Computed values

Task: estimate the GGA-PBEsol result for MgGeAl2In2O8 (space group Cm).
Answer: mean atomic volume 11 A^3/atom

Task: estimate the GGA-PBEsol result for ordered Cd0.25Hg0.75S (space group P-43m).
Answer: bulk elastic modulus 61 GPa

Q: What does AM05 give for TaPd8 (space group I4/mmm)?
A: The ΔEf is -0.3 eV atom⁻¹.

Q: What does r2SCAN+rVV10 give for R-Nb2O5 (+0.75% biaxial strain in the (100) plane)?
A: The mean atomic volume is 14 A^3/atom.
In experiments on unstrained Nb2O5 (C2/m), the volume is 14.64 Å³/atom (diffraction).

Q: What does PBEsol+DMFT give for Ru3Ag2Co7 intermetallic (space group P3m1)?
A: The highest long-lived on-site d-electron moment in the paramagnetic (PM) phase is 1.007 μB, the maximum equal-time d-shell moment is 1.678 μB and the quasiparticle mass renormalization is 2.247.

Task: estimate the PET-MAD-S 1.6 (machine-learned potential) result for Sr2Zn3Ga4Pb (space group P-4m2) (+1.6% uniaxial strain along [110]).
Answer: E_strain 1.064 meV per atom and tension-positive uniaxial stress 0.968 GPa

Q: What does GAM give for Hg2GeTe4 (space group I-4) (-3% biaxial strain in the (100) plane)?
A: The mean atomic volume is 36 A^3/atom.

Task: estimate the PET-MAD-S 1.6 (machine-learned potential) result for Y4CoNi3Sn2 intermetallic (space group Cm) (-1% biaxial strain in the (010) plane).
Answer: mean atomic volume 20 A^3/atom

Task: estimate the SCAN result for A15 V3Pt (space group Pm-3n) (remark: doubtful: it includes the strain energy of another functional's geometry).
Answer: ΔEf -0.7 eV atom⁻¹

Q: What does r²SCAN give for NbNi2 (space group Fd-3m)?
A: The lattice parameter a is 6.730 Å, the crystal density is 9.164 g/cm3, the average nearest-neighbour interatomic distance is 2.516 Å, the shortest Ni–X distance (X in the first shell) is 2.380 Å and the maximum distance from Ni to its first-shell neighbors is 2.380 Å.

Q: What does GGA-PBEsol give for ordered Si0.5Sn0.5 (space group P6_3mc) (remark: without LO-TO splitting)?
A: The ω_max(Γ) is 345 1/cm.

Task: estimate the MACE-MPA-0 (machine-learned potential) result for the titanium hafnium vanadium nitride Ti2HfVN4 (space group R3m) (+1.5% biaxial strain in the (0001) plane).
Answer: mean atomic volume 10 A^3/atom